compound & space group & system & method & remark & volume [Å³ per atom] & experiment \\
\hline
gamma-germanium monotelluride & - & at p = 4 GPa & rev-vdW-DF2 & - & 25.1 & GeTe (Fm-3m) at ambient pressure: volume = 27.16 Å³/atom (diffraction) \\
MnAlSn intermetallic & P4/nmm, No. 129 & - & PBEsol & - & 16.8 & - \\
hafnium tantalum zirconium sulfide Hf$_2$TaZrS$_8$ & P3m1, No. 156 & - & optB88-vdW & - & 21.8 & - \\
Ru$_2$PtAl$_4$ intermetallic & R$\bar{3}$m, No. 166 & - & PBEsol & - & 14.7 & - \\
L12 VPd$_3$ & - & parallel spin alignment & N12 & - & 14.3 & VPd3 (I4/mmm): volume = 14.34 Å³/atom (diffraction) \\
wolfram & - & - & MACE-MPA-0 (machine-learned potential) & - & 16.0 & volume = 15.85 Å³/atom (298 K, diffraction) \\
ruthenium cobalt silicide Ru$_2$CoSi & F$\bar{4}$3m, No. 216 & - & HSE06 & - & 13.0 & - \\
Ti$_2$MoGa$_2$ intermetallic & P4/mbm, No. 127 & - & vdW-DF3-opt1 & - & 15.4 & - \\
aluminum silicide Al$_6$Si$_5$ & R$\bar{3}$c, No. 167 & - & PBEsol & - & 19.1 & - \\
cubic Sc$_3$In & - & - & PBEsol & - & 22.2 & Sc3In (P63/mmc): volume = 23.13 Å³/atom (diffraction) \\
rock-salt CsCl & Fm-3m & - & r2SCAN & - & 43.0 & volume = 43.24 Å³/atom (diffraction) \\
VMn intermetallic & Imma, No. 74 & - & PET-OMat-S (machine-learned potential) & - & 11.9 & VMn (Pm-3m): volume = 12.19 Å³/atom (diffraction) \\
Fe$_3$Co$_4$Pd$_3$ intermetallic & P3m1, No. 156 & - & r2SCAN & - & 12.6 & - \\
chromium iridium telluride CrIr$_2$Te$_4$ & C2/m, No. 12 & - & PET-OMat-S (machine-learned potential) & - & 23.8 & - \\
magnesium tantalum oxide Mg$_2$Ta$_2$O$_7$ & C2/m, No. 12 & uniaxially strained by -0.5% along [100] & PET-MAD-S 1.6 (machine-learned potential) & - & 13.6 & - \\
WMoSe4 & P-6m2 & P-6m2 order with 0% unlike pairs & HSE06+D3 & - & 20.2 & - \\
Bi$_2$GeO$_5$ & Cmc2$_1$, No. 36 & uniaxially strained by -2.4% along [010] & PBEsol & - & 14.3 & unstrained Bi2GeO5 (Cmc21): volume = 14.46 Å³/atom (diffraction) \\
Bi$_3$TeS$_2$ & P$\bar{3}$m1, No. 164 & - & r²SCAN+D3(BJ) & - & 30.0 & - \\
27H-carborundum & - & uniaxially strained by +1% along [11$\bar{2}$0] & HSE06 & - & 10.4 & unstrained SiC (R3m): volume = 10.33 Å³/atom (diffraction) \\
VFe$_2$Ni$_3$ intermetallic & P4/mmm, No. 123 & - & PBEsol & - & 11.0 & - \\
Sn$_2$Ge$_2$SSe$_3$ & I4/mmm, No. 139 & - & r2SCAN & - & 24.1 & - \\
dicobalt boride & Fddd, No. 70 & opposite spins on successive (100) layers & r2SCAN & - & 8.6 & Co2B (I4/mcm): volume = 8.85 Å³/atom (diffraction) \\
vanadium chromium boride VCrB$_2$ & Amm2, No. 38 & - & PBEsol & - & 8.5 & - \\
Cu2TiN2 & P-3m1 & - & PBEsol & - & 9.9 & - \\
tetrafluoroethene & P2$_1$/c, No. 14 & at p = 2 GPa & HSE06+D3 & - & 11.4 & - \\
magnesium niobium oxide Mg$_4$Nb$_2$O$_9$ & P6$_3$/m, No. 176 & - & SevenNet-l3i5 (machine-learned potential) & - & 11.5 & Mg4Nb2O9 (P-3c1): volume = 10.79 Å³/atom (diffraction) \\
Mn$_5$Fe$_2$Pt$_7$ intermetallic & P4/mmm, No. 123 & - & r2SCAN & not the ground state & 14.8 & - \\
TiPt2Se3Te3 & P3m1 & - & rev-vdW-DF2 & - & 23.7 & - \\
In$_2$Fe$_2$SbTe$_3$ & Imm2, No. 44 & - & PBEsol & - & 24.1 & - \\
hafnium zirconium niobium sulfide Hf$_2$Zr$_2$NbS$_{10}$ & P3m1, No. 156 & - & r²SCAN+D3(BJ) & - & 21.8 & - \\
alpha-BFO & - & - & PBEsol & - & 12.1 & volume = 12.47 Å³/atom (295 K, diffraction) \\
platinum palladium silicide Pt$_2$Pd$_3$Si$_4$ & P3m1, No. 156 & - & PBEsol & - & 15.9 & - \\